{"formula": "ordered Zn0.5Cd0.5S0.5Se0.5", "sg": "Cm", "case": "+1% biaxial strain in the (001) plane", "xc": "LDA", "calculated direct band gap [eV]": 0.816, "experiment": "Zn0.5Cd0.5S0.5Se0.5 (wurtzite, P63mc): band gap = 2.45 eV (film, 300 K, optical transmission)"}
{"formula": "InBiO4", "sg": "Cmmm", "case": "+0.75% biaxial strain in the (001) plane", "xc": "PBEsol", "volume [Å3/atom]": 13.6}
{"formula": "RbK2P", "sg": "Fm-3m", "xc": "PBEsol", "remark": "doubtful", "direction-averaged optical dielectric constant": 6.430, "mean long-wavelength refractive index": 2.536}
{"formula": "CaAuCu", "sg": "Imm2", "xc": "HSE03", "calculated energy gap [eV]": 0.00}